## dhcp Al
r2SCAN meta-GGA results
volume: 15.9 Å³/atom
expt.: Al (Fm-3m): volume 16.41 Å³/atom (diffraction)

## FeCo$_{2}$Ni in I$\bar{4}$m2
PET-OMat-S (machine-learned potential) results
formation energy: -0.02 eV/atom

## ZrSe$_{3}$ in Cmcm, in the unit cell of TiSe$_{3}$
DFT-LDA results
density of states within about 0.2 eV of the Fermi level: 0.293 states/eV per atom

## InGa$_{3}$Al$_{2}$As$_{2}$Sb$_{4}$ in P1, +2% uniaxial deformation along [010], cell otherwise fixed
DFT (PBEsol) results
energy relative to the unstrained cell: 3.294 meV/atom
uniaxial stress, positive in tension: 1.955 GPa

## Mn$_{16}$SnGe in C2/m, +1.2% [010] uniaxial strain
HSE06 hybrid DFT results
calculated band gap: 0.00 eV

## CuNCO in P21/m, +0.75% biaxial strain in the (001) plane
HSE06+D3 results
longest distance from O to its first shell of neighbours: 1.179 Å
strain normal to the (001) plane: -0.883 %

## NpSeO$_{5}$, freestanding sheet
SOGGA results
formation energy: -1.84 eV/atom

## Mn$_{8}$Co$_{10}$NiPd in I4/mmm, under an applied pressure of 7.5 GPa
mBEEF results
density of states within about 0.4 eV of the Fermi level: 0.757 states/eV per atom
spin polarisation near the Fermi level: 41.31 %
largest spin moment on one atom: 2.993 μB

## C$_{11}$H$_{17}$NO$_{3}$ in P1, under an applied pressure of 4 GPa
rVV10 results
lattice constant a: 5.392 Å
lattice constant b: 6.298 Å
lattice constant c: 7.830 Å
density: 1.576 g/cm³
mean distance to the nearest neighbour: 1.160 Å
shortest distance from O to its first shell of neighbours: 1.374 Å

## double perovskite Sr$_{2}$CuWO$_{6}$, (100) biaxial strain, ε = -1.5%
r2SCAN meta-GGA results
volume: 12.3 Å³/atom
expt.: unstrained Sr2CuWO6 (I4/m): volume 12.32 Å³/atom (diffraction)

## NaSrHfNbO$_{6}$ in F$\bar{4}$3m, (001) biaxial strain, ε = +2%
DFT (PBEsol) results
mean electron effective mass: 0.50 m_e

## Mg$_{4}$SSe$_{2}$Te in Pmm2, under an applied pressure of 2 GPa
r2SCAN meta-GGA results
mean electron effective mass: 0.27 m_e